Simulation summary

- zircon-type bismuth vanadate, +0.75% biaxial strain parallel to (001): PET-OMAD-S (machine-learned potential) (remark: without LO-TO splitting) maximum zone-center phonon frequency (no LO-TO splitting) 842 cm⁻¹; vs experimental value: unstrained BiVO4 (I41/amd): highest zone-centre phonon 858 cm⁻¹ (Raman)
- ordered Ge0.1Si0.9 in I-4: GGA-PBEsol (remark: without LO-TO splitting) maximum zone-center phonon frequency (no LO-TO splitting) 502 cm⁻¹
- CuScSe2 in Pnma: r²SCAN (remark: without LO-TO splitting) maximum zone-center phonon frequency (no LO-TO splitting) 288 cm⁻¹
- AgPdZn3 in C2/c, external pressure of 5 GPa: GGA-PBEsol (remark: without LO-TO splitting) maximum zone-center phonon frequency (no LO-TO splitting) 232 cm⁻¹
- AlSiS3 in P-31m: rev-vdW-DF2 (remark: without LO-TO splitting) maximum zone-center phonon frequency (no LO-TO splitting) 605 cm⁻¹
- GaCd2LiTe4 in I-42m: GGA-PBEsol (remark: without LO-TO splitting) maximum zone-center phonon frequency (no LO-TO splitting) 309 cm⁻¹
- LaBaS2F in P4/nmm, +1% biaxial strain parallel to (100): GGA-PBEsol (remark: without LO-TO splitting) maximum zone-center phonon frequency (no LO-TO splitting) 361 cm⁻¹
- ordered AlSCl0.5Br0.5 in Cm, +1.2% biaxial strain parallel to (010): rVV10 (remark: without LO-TO splitting) maximum zone-center phonon frequency (no LO-TO splitting) 534 cm⁻¹
- Ba4CaTe5 in R-3m: MACE-MPA-0 (machine-learned potential) (remark: without LO-TO splitting) maximum zone-center phonon frequency (no LO-TO splitting) 171 cm⁻¹
- Sr3Ba3P3ICl2 in Cm, under biaxial strain of -3.6% in the (001) plane, other dimensions fixed: GGA-PBEsol (remark: without LO-TO splitting) maximum zone-center phonon frequency (no LO-TO splitting) 269 cm⁻¹
- platinum dioxide (PtO2) in P-3m1, in the NiO2 lattice: HSE06+D3 (remark: without LO-TO splitting) maximum zone-center phonon frequency (no LO-TO splitting) 667 cm⁻¹; vs experimental value: unstrained PtO2 (α, P-3m1): highest zone-centre phonon 560 cm⁻¹ (Eg, highest of Raman-active modes only, Raman scattering)
- rubidium tetrachlorozincate (Rb2ZnCl4) in I4/mmm: GGA-PBEsol (remark: without LO-TO splitting) maximum zone-center phonon frequency (no LO-TO splitting) 219 cm⁻¹
- CaY2F8 in C2/m: GGA-PBEsol (remark: without LO-TO splitting) maximum zone-center phonon frequency (no LO-TO splitting) 522 cm⁻¹
- NaCuS in P63/mmc: vdW-DF2 (remark: without LO-TO splitting) maximum zone-center phonon frequency (no LO-TO splitting) 202 cm⁻¹
- LaGa3Al in I4mm: r²SCAN (remark: without LO-TO splitting) maximum zone-center phonon frequency (no LO-TO splitting) 326 cm⁻¹
- SnIn2CaO6 in R3, +1.5% biaxial strain parallel to (10-10): GGA-PBEsol (remark: without LO-TO splitting) maximum zone-center phonon frequency (no LO-TO splitting) 581 cm⁻¹
- PbSnSrTe3 in Imm2: PET-OMAD-S (machine-learned potential) (remark: without LO-TO splitting) maximum zone-center phonon frequency (no LO-TO splitting) 149 cm⁻¹
- ordered Mg0.5Hg0.5O in R-3m, +2% axial strain in the [1-100] direction: r²SCAN (remark: without LO-TO splitting) maximum zone-center phonon frequency (no LO-TO splitting) 676 cm⁻¹
- lanthanum orthoantimonate (LaSbO4) in C2/c: PET-OMat-S+D3(BJ) (machine-learned potential) (remark: doubtful; without LO-TO splitting) maximum zone-center phonon frequency (no LO-TO splitting) 715 cm⁻¹
- ScLu2YO6 in P1: GGA-PBEsol (remark: without LO-TO splitting) maximum zone-center phonon frequency (no LO-TO splitting) 642 cm⁻¹
- Al5In2As4Sb3 in R3m: GGA-PBEsol (remark: without LO-TO splitting) maximum zone-center phonon frequency (no LO-TO splitting) 363 cm⁻¹
- GaB2NP2 in P3m1: r²SCAN (remark: without LO-TO splitting) maximum zone-center phonon frequency (no LO-TO splitting) 906 cm⁻¹
- Cu4ZrIn in F-43m: GGA-PBEsol (remark: without LO-TO splitting) maximum zone-center phonon frequency (no LO-TO splitting) 309 cm⁻¹
- Cu3In in Pm-3m: r²SCAN (remark: without LO-TO splitting) maximum zone-center phonon frequency (no LO-TO splitting) 208 cm⁻¹